Calculated properties

PoSe$_{3}$(001) surface (Im$\bar{3}$m), 14.7 Å thin film / r2SCAN (remark: doubtful: the k-mesh, or the interpolation on it, may be too coarse) / mean distance to the nearest neighbour 2.849 Å / distance between the film's outermost nuclei 12.90 Å / shortest distance between two atoms 2.740 Å
hafnium manganese germanide Hf$_{2}$Mn$_{3}$Ge (P6$_{3}$/mmc), (10$\bar{1}$0) facet, 4.3 Å thin film / PBEsol / net moment 0.70 μB/atom
intermetallic Ti$_{2}$NbSn (P4$_{2}$/mmc) / HSE06 / density of states within about 0.4 eV of the Fermi level 0.968 states/eV per atom
CaAgTeCl (C2/m) / rev-vdW-DF2 / volume 26.3 Å³/atom
Ga$_{2}$Al$_{4}$N$_{5}$P (P3m1) / BLYP / density of states within about 0.4 eV of the Fermi level 0.047 states/eV per atom
cadmium zinc sulfide Cd$_{3}$Zn$_{2}$S$_{5}$ (R3m), point defect $\mathrm{P_{S}}$ (site 5 of 5), x_P = 5% / HSE06 / calculated widest gap near the Fermi level 2.298 eV / calculated gap between filled and empty levels 0.000 eV
intermetallic Zr$_{5}$Ti$_{4}$Ir$_{4}$(101) surface (I4/m), 11.9 Å thin film / MS1 / density of states within about 0.2 eV of the Fermi level 1.030 states/eV per atom
FeMn2S4 (Cm), neutral Fe-on-Mn antisite (4-fold site), 28-atom cell / PBEsol / density of states within about 0.4 eV of the Fermi level 0.728 states/eV per atom / spin polarisation near the Fermi level 20.80 % / net spin moment of the cell 0.961 μB / largest spin moment on one atom 3.423 μB
WZ InP, point defect $\mathrm{As_{P}}$, 1 out of 18 / AM05 (remark: doubtful: it includes the strain energy of another functional's geometry) / substitution energy 0.04 eV
CuBiSeTe (R-3m), sheet, 2 layers / LDA / calculated band gap 0.33 eV
hexagonal La$_{2}$O$_{3}$(10$\bar{1}$1) surface (P$\bar{3}$m1), 5.9 Å thin film / r²SCAN+D3(BJ)-ATM+SOC / calculated band gap 2.26 eV; vs experimental value: bulk La2O3 (P-3m1): band gap = 5.5 eV (optical edge)
cotunnite-type MnF$_{2}$ / PBEsol (remark: not the ground state) / volume 10.9 Å³/atom; vs experimental value: MnF2 (P42/mnm): volume = 13.11 Å³/atom (diffraction)